Calculated properties

When CuScSiSe4 (I-4) is calculated with r2SCAN+rVV10, the theoretical density is 4.48 g/cm^3, the energy relative to competing phases is 137 meV/atom and the E_coh is 4.26 eV per atom.
When MnTcO3 (P-1) (double counting: following, kelvin: 600) is calculated with PBEsol+DMFT at 600 K, the magnetic-ion share of the DOS at whichever edge of that gap has the smaller share is 69 %.
Experimentally, KH2PO4 (Fdd2) has a volume of 11.85 Å³/atom (diffraction). We ran r2SCAN0 on potassium dihydrogen phosphate (Cm) and found that its mean atomic volume is 12.6 A^3/atom.
When Y2Hf4O11 (Cm) is calculated with PBE, the mean atomic volume is 12.7 A^3/atom.
We ran HSEsol on RbTlCl2 (Pmma) and found that its net magnetic moment μ is 0.00 μB per atom.
We ran r2SCAN+rVV10 on K2CuInCl6 (Fm-3m) and found that its mean atomic volume is 24.7 A^3/atom.
When RbAuS3 (C2/c) is calculated with r2SCAN+rVV10, the theoretical density is 4.69 g/cm^3, the energy relative to competing phases is 34 meV/atom and the E_coh is 3.30 eV per atom.
When Na4FeBi4As (I4/mmm) is calculated with r2SCAN, the largest local moment is 2.42 μB, the magnetic polarization J is 0.00 T, the magnitude of the spin polarization at the Fermi level is 0.0 % and the E(lowest non-FM order) − E(FM) is -64 meV per magnetic atom.
When CsTlAg2Se2 (P4mm) is calculated with r2SCAN+rVV10, the mean atomic volume is 28.1 A^3/atom.
We ran r2SCAN+D4 on PtCOI2 (P-1) and found that its calculated band gap is 1.69 eV.
When Y2Ni2Al (Immm) is calculated with r2SCAN+rVV10, the mean atomic volume is 18.5 A^3/atom.
We ran diffusion Monte Carlo on cohesion (with LDA's fixed nodes) on Be15B2C7 (R3m) and found that its cohesive energy E_coh from diffusion quantum Monte Carlo is 4.98 eV per atom.
In experiments on BaF2 (Fm-3m), the refractive index is 1.45 (infrared window). When cubic barium fluoride (gap: HSE06, wavelength: 220, thickness: 500) is calculated with r2SCAN with independent particles and HSE06's gap, at long wavelengths, the independent-particle refractive index in the long-wavelength limit is 1.50 and the long-wavelength birefringence in the independent-particle approximation is 0.000.
We ran r2SCAN+U+rVV10 on Li3GeVO5 (C2/m) and found that its net magnetic moment μ is 0.00 μB per atom.
When KSr3SiCl3 (Pm-3m) is calculated with HSEsol, the net magnetic moment μ is 0.00 μB per atom.
Experimentally, NiI2 (R-3m) has a cohesive energy of 2.48 eV per atom (heats of formation). Experimentally, NiI2 (hexagonal, R-3m) has a density of 5.83 g/cm³. We ran r2SCAN+rVV10 on nickel iodide (Pnnm) and found that its theoretical density is 6.13 g/cm^3, its energy relative to competing phases is 88 meV/atom and its E_coh is 2.86 eV per atom.
When Ta3W2 (I4/mmm) is calculated with r2SCAN, the net magnetic moment μ is 0.00 μB per atom.
When Na2Rh2GaAs (P4mm) is calculated with r2SCAN, the mean atomic volume is 19.5 A^3/atom.
We ran r2SCAN on Eu2HF3 (P-62m) (remark: the magnetic order is undecided) and found that its net magnetic moment μ is 2.33 μB per atom.
When ordered In0.5Al0.5F2 (P3221) is calculated with PBE, the mean atomic volume is 24.6 A^3/atom.
We ran r2SCAN on HfCo3B2 (P6/mmm) and found that its theoretical density is 10.41 g/cm^3, its energy relative to competing phases is 47 meV/atom, its E_coh is 5.98 eV per atom and its DOS(E_F) is 0.33 per eV per atom.
We ran PBE on Ce3InH (Pm-3m) and found that its net magnetic moment μ is 0.77 μB per atom.
We ran PBEsol+DMFT at 600 K on KBaRuO4 (P4/nmm) (double counting: following, kelvin: 600) and found that its magnetic-ion share of the DOS at whichever edge of that gap has the smaller share is 0.0 %.
When BeAl2Se4 (I-4) is calculated with HSEsol, the net magnetic moment μ is 0.00 μB per atom.